[DD-RSH-CAM] high-temperature hexagonal Al2BaO4, P substitutional on O (P_O) (5-fold site), sublattice concentration 1/24 (remark: doubtful): calculated maximum gap around the Fermi energy = 2.784 eV [expt.: Al2BaO4 (P63): optical gap = 6.5 eV (roughly, at 10 K, by ultraviolet excitation spectroscopy, on a powder)]